Computed values

r²SCAN gives Ca3Cu4Ga4 (space group I-42m) a length of lattice vector a of 7.491 Å and a unit cell dimension c of 7.441 Å.

LDA gives SrLaCoH6 (110) (space group F-43m, #216) (5.1 Å film) a net magnetization of 0.04 μB per atom.

LDA gives AuAl (0001) (space group P6_3/mcm, #193) (9.5 Å film) an E_vac − EF of 4.90 eV.

HSE03 predicts that Ga3NPSb (100) (space group Imm2, #44) (7.3 Å film) (remark: doubtful: it includes the strain energy of another functional's geometry) has an E_surf of 0.40 J m⁻².

WC predicts that CaZn3Ga (100) (space group I4mm, #107) (8.3 Å film) (remark: doubtful: it includes the strain energy of another functional's geometry) has an E_surf of 1.01 J m⁻².

LDA predicts that a neutral Mg vacancy (site 6 of 7) in Mg14GaSn (space group Amm2) (32-atom cell, from the pure elements) (remark: doubtful: it includes the strain energy of another functional's geometry) has an E_form of 0.62 eV.

HLE16 predicts that a neutral Ga vacancy (V_Ga) (site 1 of 6) in InGa3N4 (space group P3m1, #156) (48-atom cell) has a total spin magnetic moment of the cell of 3 μ_B and a max. atomic spin moment ms of 0.638 μ_B.

HSE06 gives a neutral Ge vacancy (V_Ge) in CdZnGeO4 (space group I2_12_12_1, #24) (28-atom cell) a theoretical largest energy gap near the Fermi level of 2.193 eV, a theoretical ε(lowest unoccupied) − ε(highest occupied) of 2.193 eV, a total spin magnetic moment of the cell of 4 μ_B and a max. atomic spin moment ms of 0.761 μ_B.

PBEsol predicts that BaNb2O6 (barium metaniobate) (space group Pbam, #55) has a volume per atom of 13.7 Å³/atom. Experimentally, BaNb2O6 (P21/c) has a volume of 13.86 Å³/atom (diffraction).

r2SCAN+SOC predicts that the (101) surface of Nb5Ir4Pd (space group P4/mmm) (8.4 Å film) has an E_vac − EF of 4.12 eV.

PBEsol gives Sb substituting for Mo (Sb_Mo) in La2MoO5 (space group I4/m, #87) (1 in 4) a density of states within about 0.4 eV of the Fermi energy of 0.278 states/eV per atom, a spin polarisation of the electronic states near the Fermi level of -11.76 %, a total spin magnetic moment of the cell of 0.973 μ_B and a max. atomic spin moment ms of 0.190 μ_B.

r2SCAN-L predicts that Pd substituting for Al (Pd_Al) in MnAl (manganese aluminum) (space group Pm-3m, #221) (1 in 16) has a density of states within about 0.4 eV of the Fermi energy of 0.718 states/eV per atom, a spin polarisation of the electronic states near the Fermi level of -29.87 %, a total spin magnetic moment of the cell of 47.84 μ_B and a max. atomic spin moment ms of 3.213 μ_B.

PBEsol gives HgGa2Se2 (space group C2/m, #12) a lowest q = 0 optical phonon frequency ν_opt (minus sign if imaginary) of 12.93 1/cm.

HSE06 gives neutral Cd on the Te site (Cd_Te) (next to 1 Cd and 3 Zn) in Cd3Zn3S4Te2 (space group Cm, #8) (36-atom cell, from the pure elements) (remark: doubtful: it includes the strain energy of another functional's geometry) an E_form of 2.50 eV.

optPBE-vdW predicts that Y2V2O7 (110) (space group C2/m, #12) (16.0 Å film) has a theoretical energy gap of 0.22 eV.

WC predicts that Cu substituting for Ag (Cu_Ag) (site 1 of 3) in SrAg6As2 (space group P4/mmm, #123) (1 in 24) has a density of states within about 0.4 eV of the Fermi energy of 0.315 states/eV per atom.

MS-PBEl gives S substituting for Te (S_Te) (site 1 of 3) in Pt2Te3 (space group R-3m, #166) (4.17% S) a density of states within about 0.4 eV of the Fermi energy of 0.326 states/eV per atom.

HSE06 predicts that a neutral Mn-on-Ti antisite in Ti2MnTe6 (space group P-3m1) (36-atom cell) has a total spin magnetic moment of the cell of 16.56 μ_B and a max. atomic spin moment ms of 4.099 μ_B.

PBEsol predicts that Ni2AgAl3 (110) (space group P4/mmm, #123) (8.1 Å film) has an E_vac − EF of 4.70 eV.

r²SCAN gives Ga substituting for Mn (Ga_Mn) in a sheet of VMn3Te8 (1 in 9) a length of lattice vector a of 7.620 Å, a vertical distance between the top and bottom atoms of 3.249 Å, an avg. dopant–NN distance (6 neighbors) of 2.817 Å and a per-atom area change ΔA/A0 of -0.089 %.

LDA predicts that Zn substituting for C (site 1 of 2) in graphite (C) (space group P63/mmc) (1 in 48) (remark: doubtful: it includes the strain energy of another functional's geometry) has a substitutional energy of 9.76 eV.

PBEsol+DMFT gives CuBC4N4 (copper(I) tetracyanoborate) (space group P-43m, #215) a largest paramagnetic-state d-shell local moment at long times of 0.002 μ_B and an instantaneous d-shell moment (maximum over sites) of 0.322 μ_B.

PBEsol gives the (110) surface of Mg4ZnGa (space group P4/mmm) (6.9 Å film) an E_surf of 0.78 J m⁻².

vdW-DF-cx gives a neutral Au vacancy (V_Au) in LaAuSTe (space group Pbcm, #57) (32-atom cell, from the pure elements) (remark: doubtful: it includes the strain energy of another functional's geometry) an E_form of 0.51 eV.

HSE06+D3(BJ) predicts that a neutral Cl vacancy (2-fold site) in OsCl4 (space group Cmmm) (30-atom cell) has a theoretical largest energy gap near the Fermi level of 1.418 eV, a theoretical ε(lowest unoccupied) − ε(highest occupied) of 1.418 eV, a total spin magnetic moment of the cell of 1 μ_B and a max. atomic spin moment ms of 1.841 μ_B.

PBEsol predicts that Cr substituting for V in B2 VRu (space group Pm-3m) (25% Cr) has a length of lattice vector a of 2.968 Å, an avg. dopant–NN distance (8 neighbors) of 2.571 Å and a per-atom volume change ΔV/V0 of -0.216 %.

B3LYP predicts that Ru substituting for Cu (Ru_Cu) in CuPN2 (space group I-42d, #122) (1 in 8) (remark: doubtful: the moment doesn't fit the electron count, so bands are partly filled on this k-mesh) has a theoretical largest energy gap near the Fermi level of 0.484 eV, a theoretical ε(lowest unoccupied) − ε(highest occupied) of 0.000 eV, a total spin magnetic moment of the cell of 1.5 μ_B and a max. atomic spin moment ms of 1.093 μ_B.

HSE06 predicts that Se substituting for P (Se_P) (8-fold site) in CsZn4P3 (space group P4/mmm, #123) (1 in 12) (remark: doubtful: it includes the strain energy of another functional's geometry) has a substitutional energy of 0.08 eV.

HSEsol predicts that perovskite calcium titanate (001) (space group Pnma, #62) (5.3 Å film) has a theoretical energy gap of 4.50 eV. Measurements on bulk CaTiO3 (perovskite, Pnma) find a band gap of 3.5 eV (approximate).

MACE-MPA-0 (machine-learned potential) gives Ni substituting for Co (Ni_Co) in BaCoGa4 (space group Pmma, #51) (1 in 4) a substitutional energy of -0.23 eV.

r²SCAN gives ScGe (scandium monogermanide) (space group I4_1/amd, #141) a density of states within about 0.2 eV of the Fermi energy of 0.675 states/eV per atom.

r2SCAN+SOC predicts that InAu2Sb (space group P4/mmm, #123) has a density of states within about 0.4 eV of the Fermi energy of 0.383 states/eV per atom.